First-principles data

compound & symmetry & case & theory & remark & result & experimental value \\
\hline
Ti-Ru-Ag-Ga compound TiRuAgGa & No. 119 & - & PBE & - & density of electronic states g(E) within roughly 0.2 eV on either side of the Fermi level 0.639 states/eV per atom; mean Fermi velocity ⟨v_F⟩ 3.597 10⁵ m/s & - \\
body-centered cubic V & - & (001) biaxial strain, ε = -1% & r²SCAN & - & density of electronic states g(E) within roughly 0.2 eV on either side of the Fermi level 1.647 states/eV per atom; mean Fermi velocity ⟨v_F⟩ 4.158 10⁵ m/s; Drude plasma energy ħω_p averaged over directions 8.278 eV; ab-plane unscreened plasma frequency 8.316 eV; free-carrier plasma energy in the c direction 8.202 eV; mean ρ_0 × λ over crystal directions 3.483 10⁻¹⁶ Ω m² & unstrained V (Im-3m): plasma energy 5.16 eV (Drude fit by eye to infrared optical constants), plasma energy 4.9 eV (295 K, Drude fit) \\
AlInNSb & No. 160 & - & r2SCAN+SOC & - & density of electronic states g(E) within roughly 0.2 eV on either side of the Fermi level 0.161 states/eV per atom & - \\
Pt & - & uniaxially strained by +4.5% along [110], zero transverse strain & PBEsol & - & density of electronic states g(E) within roughly 0.2 eV on either side of the Fermi level 1.806 states/eV per atom; mean Fermi velocity ⟨v_F⟩ 4.190 10⁵ m/s; Drude plasma energy ħω_p averaged over directions 8.556 eV; mean ρ_0 × λ over crystal directions 3.705 10⁻¹⁶ Ω m²; total energy per atom referenced to zero strain 29.60 meV per atom; σ_uniaxial (tensile > 0) 12.69 GPa & unstrained Pt (Fm-3m): plasma energy 6.6 eV (300 K, infrared Drude fit) \\
fluorite-type PtSn₂ & No. 225 & - & PBE & - & density of electronic states g(E) within roughly 0.2 eV on either side of the Fermi level 0.355 states/eV per atom; mean Fermi velocity ⟨v_F⟩ 9.097 10⁵ m/s & - \\
Pt2Al3 & P-3m1 & +1% uniaxial strain along [0001], other dimensions held & PBEsol & - & density of electronic states g(E) within roughly 0.2 eV on either side of the Fermi level 0.172 states/eV per atom; Drude plasma energy ħω_p averaged over directions 5.392 eV; ab-plane unscreened plasma frequency 5.862 eV; free-carrier plasma energy in the c direction 4.301 eV; mean ρ_0 × λ over crystal directions 17.38 10⁻¹⁶ Ω m²; ρ_0λ within the basal plane 14.68 10⁻¹⁶ Ω m² & - \\
B2 AlCo & - & external pressure of 9 GPa & AM05 & - & density of electronic states g(E) within roughly 0.2 eV on either side of the Fermi level 0.368 states/eV per atom; mean Fermi velocity ⟨v_F⟩ 3.124 10⁵ m/s & - \\
hafnium tantalum carbide (HfTaC₂) & No. 187 & - & r²SCAN & - & density of electronic states g(E) within roughly 0.2 eV on either side of the Fermi level 0.262 states/eV per atom; mean Fermi velocity ⟨v_F⟩ 6.574 10⁵ m/s & - \\
Rb & I4/mmm & - & AM05 & doubtful & density of electronic states g(E) within roughly 0.2 eV on either side of the Fermi level 0.756 states/eV per atom; mean Fermi velocity ⟨v_F⟩ 8.119 10⁵ m/s; Drude plasma energy ħω_p averaged over directions 4.404 eV; mean ρ_0 × λ over crystal directions 21.66 10⁻¹⁶ Ω m² & Rb (Im-3m): plasma energy 3.65 eV (from optical plasma edge, core polarisation neglected) \\
mercury sulfide (HgS) & No. 194 & - & PBEsol & - & density of electronic states g(E) within roughly 0.2 eV on either side of the Fermi level 0.229 states/eV per atom; mean Fermi velocity ⟨v_F⟩ 4.308 10⁵ m/s; total energy per atom referenced to the zinc-blende (B3) structure 210.0 meV per atom & - \\
C₃Nb₂Si₂ & No. 139 & - & PBEsol & - & density of electronic states g(E) within roughly 0.2 eV on either side of the Fermi level 0.493 states/eV per atom; polycrystalline shear modulus in the Voigt-Reuss-Hill approximation 104.7 GPa; Young's modulus (Voigt–Reuss–Hill average) 270.6 GPa; second-order elastic constant C11 379.6 GPa; second-order elastic constant C12 173.6 GPa; second-order elastic constant C13 105.3 GPa & - \\
L12 Pt₃Y & - & - & r²SCAN & - & density of electronic states g(E) within roughly 0.2 eV on either side of the Fermi level 0.636 states/eV per atom; mean Fermi velocity ⟨v_F⟩ 4.338 10⁵ m/s & - \\